Calculated properties

* CuBr (Pa-3): PBEsol atomic volume 19.4 A^3/atom [measured: CuBr (F-43m): volume = 23.03 Å³/atom (diffraction)]
* Mo₂S₃Se (P3m1): WC effective mass of electrons 0.56 m₀
* RbCs₃Cl₄ (Cmmm): PBE formation enthalpy -1.94 eV per atom
* AgAuO₈Br₂ (R3m): PBE+D3 (remark: doubtful: it includes the strain energy of another functional's geometry) formation enthalpy 0.50 eV per atom
* Ga₃YN₄ (Pmmm): PBE (remark: doubtful) DOS near EF (about ±0.2 eV) 0.059 states/eV per atom
* Nd2NiO4 (I4/mmm), +2% biaxial strain in the (110) plane, other dimensions held: PBEsol net magnetization 0.80 μB/atom
* Cd₂AsCl (R3m), +2.4% equibiaxial strain in (0001): PBEsol E(ε) − E(0) 8.246 meV/atom, avg. in-plane stress (+ = tension) 1.966 GPa
* Re₂Mg₂O₇ (Fd3̄m): PET-OMat-S (machine-learned potential) lowest optical phonon frequency at Γ (imaginary shown as negative) -242.0 cm-1
* Mo₂WTaAs₄ (P6̄m2): WC DOS near EF (about ±0.2 eV) 1.040 states/eV per atom
* ScVGaAs (Pmn21): PBEsol computed energy band gap 0.00 eV
* Mo₄S₅SeTe₂ (Cm), -1.5% equibiaxial strain in (100): PBE0@PBE computed minimum direct band gap 2.083 eV
* In4P2AsSb (P-4m2), at 2 GPa: GFN1-xTB (tight binding) atomic volume 27.8 A^3/atom